First-principles data

crystal  symmetry  system  expt.  functional  remark  result
tetragonal Au2SrZr  P4/mmm  -  -  vdW-DF2  -  volume per atom 26 A^3/atom
orthorhombic PtSi2Zr2  Immm  -  -  r2SCAN+SOC  -  volume per atom 17 A^3/atom
BaSrGa4O8  P-31m  -  -  DSH  -  theoretical bandgap energy 6.4 eV
rhombohedral AuCa2N  R-3m  -  -  DFT (PBEsol)  -  lowest q = 0 optical phonon frequency ν_opt (minus sign if imaginary) 76.37 cm^-1
trigonal ordered Sn0.5Ge0.5  P3m1  -0.75% biaxial strain in the (11-20) plane  -  MACE-MPA-0+D3(BJ) (machine-learned potential)  -  lowest q = 0 optical phonon frequency ν_opt (minus sign if imaginary) 35.51 cm^-1
1T-manganese diselenide  P-3m1  -  MnSe2 (P-3m1): saturation moment per atom 1.3 μB (monolayer, film, approximate, MBE-grown on GaSe-seeded GaAs)  DFT (PBEsol)  -  magnetization M 1.0 μ_B/atom
tetragonal BaCu3In  I4mm  -  -  DFT (PBEsol)  -  lowest q = 0 optical phonon frequency ν_opt (minus sign if imaginary) -35.41 cm^-1
SrCO3  R3m  -1% uniaxial strain along [1-100]  unstrained SrCO3 (phase not stated): static permittivity 8.85 (291 K, at 0.2 MHz)  r2SCAN+D3(BJ)-ATM  -  εs 8
white P  P-1  at 0.5 GPa  P (P-1): a = 5.479, b = 10.786, c = 10.962 Å (on the paper's own axes); P (white, β, P-1) at ambient pressure: density 1.88 g/cm³  r2SCAN+D3(BJ)  -  a 5.402 Å; cell parameter along the b axis 10.60 Å; c lattice constant 10.75 Å; volumetric mass density 2.079 g/cm^3; average nearest-neighbor distance 2.187 Å; min. P–1NN distance 2.184 Å
tetragonal SSe3Sn5Te  I4mm  -  -  DFT (PBEsol)  -  volume per atom 27 A^3/atom
rhombohedral Cd3HgSTe3  R3m  -  -  DFT (PBEsol)  -  modulus of rigidity (Hill average) 14.23 GPa; modulus of elasticity (Hill average) 38.57 GPa; elastic modulus C11 66.75 GPa; elastic modulus C12 34.17 GPa; elastic modulus C13 30.86 GPa; elastic modulus C33 73.23 GPa
tetragonal Bi2GeMg  I-42d  -  -  N12  -  bulk elastic modulus 34 GPa
AgAuCuVTe4  P222  -  -  DFT (r2SCAN)  doubtful  effective mass of electrons 1.56 m_e
monoclinic Al2As2GaInSb2  Cm  +3.6% uniaxial strain along [010], other dimensions held  -  DFT (r2SCAN)  -  energy difference ΔE with respect to the unstrained lattice 11.27 meV atom⁻¹; σ (uniaxial, tension positive) 3.557 GPa
PbGe4  R3m  -  -  OFR2  -  density of electronic states g(E) within roughly 0.2 eV on either side of the Fermi level 0.102 states/eV per atom
TiAl  P-6m2  -  TiAl (P4/mmm): density 3.9 g/cm³  DFT (r2SCAN)  -  a 2.870 Å; c lattice constant 4.627 Å; volumetric mass density 3.766 g/cm^3; average nearest-neighbor distance 2.846 Å
orthorhombic RhTa  Pmma  -  -  HISS  -  lowest q = 0 optical phonon frequency ν_opt (minus sign if imaginary) 24.61 cm^-1
monoclinic Rb3Sc3Se2Te4  C2/m  -  -  PET-MAD-S 1.6 (machine-learned potential)  -  formation energy -1.6 eV/atom
tetragonal BaClO2Y  P4mm  -  -  DFT (r2SCAN)  -  effective mass of electrons 0.48 m_e
Ti3Zn6Si2Ge  C2/m  -  -  DFT (r2SCAN)  -  average distance from Si to its 12 nearest neighbors 2.717 Å; average distance from Ge to its 12 nearest neighbors 2.732 Å
rhombohedral Br6KPb2Tl  R3  -  -  DFT (PBEsol)  -  volume per atom 37 A^3/atom
monoclinic GeN2OSi  Cm  -  -  PBE0  -  theoretical bandgap energy 6.2 eV
trigonal B2NP  P3m1  +2% biaxial strain in the (10-10) plane  -  DFT (PBEsol)  -  lowest q = 0 optical phonon frequency ν_opt (minus sign if imaginary) 272.9 cm^-1
tetragonal ordered Ca0.8Ba0.2Te  I4/mmm  on the lattice of Ca4PbTe5  -  DFT (r2SCAN)  -  εs 12
CuGePSe  R3m  -  -  DFT (PBEsol)  -  density of electronic states g(E) within roughly 0.2 eV on either side of the Fermi level 0.180 states/eV per atom; avg. Fermi velocity vF 4.160 10⁵ m/s
rhombohedral Al8As3PSb4  R3m  -  -  DFT (r2SCAN)  -  volume per atom 26 A^3/atom
chalcopyrite BeSiN2  I-42d  -1% biaxial strain in the (110) plane  -  DFT (PBEsol)  without LO-TO splitting  highest-frequency Γ mode without LO–TO splitting 899 cm^-1
tetragonal Al4CuRh3  P4/mmm  -  -  DFT (PBEsol)  -  density of electronic states g(E) within roughly 0.2 eV on either side of the Fermi level 0.226 states/eV per atom; modulus of rigidity (Hill average) 98.94 GPa; modulus of elasticity (Hill average) 252.4 GPa; elastic modulus C11 309.2 GPa; elastic modulus C12 127.5 GPa; elastic modulus C13 137.9 GPa
tetragonal As4CdGa2Ge  I-42m  -  -  DFT (LDA)  -  bulk elastic modulus 68 GPa
monoclinic Ge2HfSi2Ti  C2  -  -  DFT (r2SCAN)  -  avg. NN distance at the Hf site (10 neighbors) 2.793 Å
In3Ga2Al2As7  R3m  on the lattice of In3Ga2Al2Sb7  -  PET-OMAD-S+D3(BJ) (machine-learned potential)  -  lowest q = 0 optical phonon frequency ν_opt (minus sign if imaginary) 28.59 cm^-1
LaOBr  P4/nmm  at 0.5 GPa  -  optB88-vdW  -  lowest q = 0 optical phonon frequency ν_opt (minus sign if imaginary) 97.89 cm^-1